With HSE, we obtain for Sc2AlN3 (I4/mmm) (at 4.5 GPa) a computed band gap of 1.3 eV.
Calculations on TiZr₂HfO₈ (I-42m, tetragonal) (+2% (001) biaxial strain) with GGA-PBEsol (remark: without LO-TO splitting) yield a highest-frequency Γ mode without LO–TO splitting of 707 cm^-1.
Calculations on Hg₂Mg₂S₃Se (R3m, rhombohedral) (-3% (11-20) biaxial strain) with HISS yield a V/N of 24 Å^3/atom.
Calculations on Ti2WIn (P4/mmm) (+3% uniaxial strain along [110]) with r²SCAN (remark: without LO-TO splitting) yield a highest-frequency Γ mode without LO–TO splitting of 294 cm^-1.
With MACE-MPA-0+D3(BJ) (machine-learned potential), we obtain for GaInSeTe (P3m1, trigonal) (-1.5% (0001) biaxial strain) an E(ε) − E(0) of 3.215 meV atom⁻¹ and an average in-plane stress (σxx + σyy)/2 (tensile > 0) of -1.175 GPa.
With GGA-PBEsol, we obtain for VTaZnO₆ (P1, triclinic) (+3% (001) biaxial strain) a computed band gap of 2.4 eV.
With optPBE-vdW, we obtain for VZr₃Ta₂N₆ (P-6m2, hexagonal) a density of states within about 0.4 eV of the Fermi energy of 0.434 states/eV per atom.
Calculations on beta-ZrSi (Cmcm) (+1.2% uniaxial strain along [010]) with HISS (remark: without LO-TO splitting) yield a highest-frequency Γ mode without LO–TO splitting of 412 cm^-1.
Calculations on NiAu₂Ba (R-3m, rhombohedral) with GGA-PBEsol yield a mean ρ0 × λ over crystal directions of 13.69 10⁻¹⁶ Ω m², an ab-plane ρ × λ of 10.31 10⁻¹⁶ Ω m², a ρλ figure of merit for c-axis transport of 39.78 10⁻¹⁶ Ω m², a Poisson's ratio from the Hill-averaged bulk and shear moduli of 0.319, a polycrystalline longitudinal sound velocity of 3.087 km/s and a polycrystalline transverse sound velocity of 1.593 km/s.
With r²SCAN, we obtain for Pd₂CaPSi (I4mm, tetragonal) a ρλ figure of merit for c-axis transport of 11.54 10⁻¹⁶ Ω m².
Calculations on ZnLi₂SiS₄ (I-4, tetragonal) with mBEEF yield a V/N of 19 Å^3/atom.
Calculations on CuMg₂ (P6₃/mmc, hexagonal) with PET-OMat-S (machine-learned potential) yield a V/N of 18 Å^3/atom. Experiment gives CuMg2 (Fddd) a volume of 18.22 Å³/atom (diffraction).
With MACE-MPA-0 (machine-learned potential), we obtain for SnAg₅ (R32, rhombohedral) a V/N of 19 Å^3/atom.
With r²SCAN+D3(BJ), we obtain for ordered Ga₀.₂Al₀.₈Sb (R3m, rhombohedral) a computed band gap of 1.1 eV. In experiments on Ga0.2Al0.8Sb (alloy, F-43m), the band gap is 1.49 eV (300 K, cast ingot, p-type 8.6e17 to 2.8e18 cm-3, optical).
With PBEsol+DMFT, we obtain for NiZrO3 (R-3) a computed band gap of 4.5 eV.
With r²SCAN, we obtain for In₂Sc₃La₂N₇ (R3m, rhombohedral) (at the lattice parameters of Y₂Sc₃In₂N₇) (remark: without LO-TO splitting) a highest-frequency Γ mode without LO–TO splitting of 634 cm^-1.